DFT results

Calculations on BiInNi2 (P4mm) with PET-OMat-S (machine-learned potential) (remark: without LO-TO splitting) yield a top zone-centre optical mode of 190 cm^-1.
Calculations on AuNa2K3O2Te (P-4m2) (+2% isotropic strain within the (001) plane) with r2SCAN+D4 yield a volume of 27 A^3/atom.
With DFT (PBEsol), we obtain for CoMn2Cr (Fm-3m) (+1.6% isotropic strain within the (110) plane) (remark: doubtful) a volume of 11 A^3/atom.
Calculations on Fe (Fm-3m) (+0.5% strain applied along the [111] axis) with DFT (LDA) (remark: doubtful) yield a net spin moment of 0.3 μB per atom. Experimentally, unstrained Fe (phase not stated) has a saturation moment per atom of 2.22 μB (bulk crystalline).
Calculations on TiNb5Ga2C2 (Amm2) with hybrid DFT (HSE06) yield an enthalpy of formation of -0.7 eV/atom.
Calculations on LuLaMgO4 (Aem2) with HSE06@PBE yield a calculated direct gap Eg,dir of 5.888 eV.
Calculations on SnCa6SiO2 (P4/mmm) (-1.2% isotropic strain within the (110) plane) with DFT (r2SCAN) yield a strain energy of 3.243 meV per atom and an avg. in-plane stress (+ = tension) of -1.871 GPa.
Calculations on MnNi2In3 (P4/mmm) (at 6 GPa) with PET-OMat-S (machine-learned potential) yield a volume of 15 A^3/atom.
With MACE-MPA-0 (machine-learned potential), we obtain for Hf2ScAs (Cmcm) a G_VRH of 44.91 GPa, a VRH-averaged elastic modulus E of 116.9 GPa, a Poisson's ratio from the Hill-averaged bulk and shear moduli of 0.302, an isotropic aggregate VP of 4.044 km/s, an isotropic aggregate VS of 2.154 km/s and an elastic Debye temperature θD of 262.0 K.
With DFT (r2SCAN), we obtain for Na3CrBr6 (P-31c) (on the lattice of Na3CrCl6) an average nearest-neighbor distance of 2.561 Å and a Br-site bond distance averaged over the first neighbor shell of 2.492 Å.
Calculations on Ba3ZnSe4 (R-3c) (+1.6% uniaxial strain along [0001], other dimensions held) with B1WC yield a calculated bandgap of 2.7 eV.
With TPSSh, we obtain for BaLi4As2 (R-3m) a calculated direct gap Eg,dir of 1.691 eV.
With hybrid DFT (HSE06), we obtain for SnSrO3 (P4/mbm) an onset energy of strong light absorption (abs. coeff. 10/μm) of 4.744 eV, a R(589 nm) of 10.05 %, a n at 589 nm of 1.928, an extinction coefficient at 589 nm of 0.000, a n at 193 nm of 2.143 and an extinction coefficient at 193 nm of 0.285.
With DFT (PBEsol), we obtain for RuSrBa2S6 (R-3) a volume of 25 A^3/atom.
Calculations on Zr4Hf4CN (C2/m) with DFT (r2SCAN) yield a mean density of states in a window of roughly ±0.2 eV centred on EF of 0.764 states/eV per atom.
Calculations on In3Au2Co2Sb3 (P3m1) with DFT (r2SCAN) yield a B0 of 89 GPa.
With HSE06+D3(BJ), we obtain for CdI2-type TiTe2 (-1% isotropic strain within the (11-20) plane) a volume of 24 A^3/atom. In experiments on unstrained TiTe2 (P-3m1), the volume is 26.76 Å³/atom (diffraction).
With DFT (r2SCAN), we obtain for Pt2FeTi (I4/mmm) a B0 of 219 GPa.
With r2SCAN+D3(BJ), we obtain for SiIBr2 (C2/m) (cell parameters taken from GeIBr2) an electron effective mass m* of 1.22 m0.
With hybrid DFT (HSE06), we obtain for CdMoNbC (P-3m1) (remark: doubtful: it includes the strain energy of another functional's geometry) an enthalpy of formation of -0.2 eV/atom.
With DFT (PBEsol), we obtain for AuScBaTe3 (Cmcm) a volume of 29 A^3/atom.
Calculations on ZrHfC2 (P-6m2) with MACE-MPA-0 (machine-learned potential) yield an enthalpy of formation of -0.9 eV/atom.
With DFT (r2SCAN), we obtain for Al3N2As (Cmc21) (+2.25% isotropic strain within the (001) plane) a volume of 14 A^3/atom.
With hybrid DFT (HSE06), we obtain for Ag5NO4Se (P4/nmm) a calculated bandgap of 1.1 eV.